First-principles data

| Crystal | Symmetry | System | Functional | Result | experimental value |
|---|---|---|---|---|---|
| ZrWSe5 | No. 107 | - | GGA-PBE | length of lattice vector a 6.869 Å; lattice parameter c 12.22 Å; mass density 3.860 g/cm^3; average nearest-neighbor distance 2.421 Å; shortest Zr–neighbor distance in the first coordination shell 2.516 Å; d_max from Zr to its first coordination shell 2.579 Å | - |
| titanium(III) nitride (TiN) | No. 194 | - | GGA-PBEsol | length of lattice vector a 2.906 Å; lattice parameter c 10.50 Å; mass density 5.352 g/cm^3; average nearest-neighbor distance 2.119 Å | TiN (Fm-3m): density = 5.43 g/cm³ (theoretical (fully dense) value) |
| TaNbO5 | No. 6 | ε_biax = -0.75% in the (001) plane | GGA-PBEsol | length of lattice vector a 3.811 Å; b lattice parameter 3.827 Å; lattice parameter c 6.809 Å; mass density 6.156 g/cm^3; average nearest-neighbor distance 1.910 Å; shortest Nb–neighbor distance in the first coordination shell 1.868 Å | - |
| YScInN3 | No. 156 | ε_biax = -0.8% in the (11-20) plane | GGA-PBEsol | length of lattice vector a 3.301 Å; lattice parameter c 7.870 Å; mass density 6.458 g/cm^3; average nearest-neighbor distance 2.284 Å; shortest In–neighbor distance in the first coordination shell 2.302 Å; d_max from In to its first coordination shell 2.351 Å | - |
| Na2CuP | No. 63 | - | GGA-PBEsol | length of lattice vector a 8.630 Å; b lattice parameter 6.881 Å; lattice parameter c 5.184 Å; mass density 3.031 g/cm^3; average nearest-neighbor distance 2.575 Å; shortest Na–neighbor distance in the first coordination shell 2.932 Å | a = 8.67, b = 6.98, c = 5.3 Å (on the paper's own axes) |
| Bi8Te9 | No. 166 | ε_biax = +1.5% in the (0001) plane | PBE+D3(BJ) | length of lattice vector a 4.478 Å; lattice parameter c 100.3 Å; mass density 8.067 g/cm^3; average nearest-neighbor distance 3.115 Å; shortest Bi–neighbor distance in the first coordination shell 3.071 Å; d_max from Bi to its first coordination shell 3.263 Å | unstrained Bi8Te9 (R-3m): a = 4.425 Å (powder XRD) |
| GeTa4C4Sn | No. 156 | - | GGA-PBEsol | length of lattice vector a 3.534 Å; lattice parameter c 14.46 Å; mass density 10.22 g/cm^3; average nearest-neighbor distance 2.136 Å; shortest Ge–neighbor distance in the first coordination shell 2.664 Å; d_max from Ge to its first coordination shell 2.749 Å | - |
| Ti2Nb3N5 | No. 166 | - | r²SCAN | length of lattice vector a 3.049 Å; lattice parameter c 38.12 Å; mass density 7.215 g/cm^3; average nearest-neighbor distance 2.151 Å | - |
| TaWO4 | No. 65 | - | GGA-PBE | length of lattice vector a 7.054 Å; b lattice parameter 7.098 Å; lattice parameter c 2.789 Å; mass density 10.20 g/cm^3; average nearest-neighbor distance 2.011 Å; shortest Ta–neighbor distance in the first coordination shell 2.033 Å | - |
| Ru2Pt | P-62m | - | GGA-PBEsol | length of lattice vector a 4.706 Å; lattice parameter c 4.337 Å; mass density 15.86 g/cm^3; average nearest-neighbor distance 2.670 Å | - |
| Mg2ScV | No. 47 | AFM stacking of FM (100) layers | GGA-PBE | length of lattice vector a 4.600 Å; b lattice parameter 3.615 Å; lattice parameter c 4.966 Å; mass density 2.906 g/cm^3; average nearest-neighbor distance 2.925 Å | - |
| SbVSe4 | No. 187 | - | PBE+D3(BJ) | length of lattice vector a 3.468 Å; lattice parameter c 12.83 Å; mass density 6.073 g/cm^3; average nearest-neighbor distance 2.652 Å | - |